First-principles data

crystal  space group  case  functional  remark  result  expt.
Ti3V3MoCo  No. 148  -  MACE-MPA-0 (machine-learned potential)  -  lowest zone-centre optic mode frequency (negative when imaginary) 87.95 cm^-1  -
NbPtS2Se2  No. 6  at 2 GPa  HSE06+D3(BJ)  -  density of states within about 0.2 eV of the Fermi energy 0.312 states/eV per atom  -
Fe4CoAl2  R-3m  at 2 GPa  LDA  -  calculated E_gap 0.00 eV  -
Fe2S3  No. 163  -  BLYP  doubtful: the result may owe much to the strain of another method's geometry  maximum local spin moment 0.882 μB  -
Zn8SeTe7  R3m  -  r²SCAN  -  direction-averaged hole mass m_h (harmonic mean) 0.259 m0  -
C4H6N4O3S2  No. 2  -  r2SCAN+D3(BJ)  -  volume 10.5 Å^3/atom  volume = 10.81 Å³/atom (100 K, diffraction)
O  No. 92  at 6 GPa  HSE06+D3(BJ)  -  net magnetic moment μ 1.00 μ_B/atom  -
Ac2Sc4O8IBr  I4/mmm  -  MACE-MPA-0+D3(BJ) (machine-learned potential)  without LO-TO splitting  highest Γ-point phonon frequency 649 cm^-1  -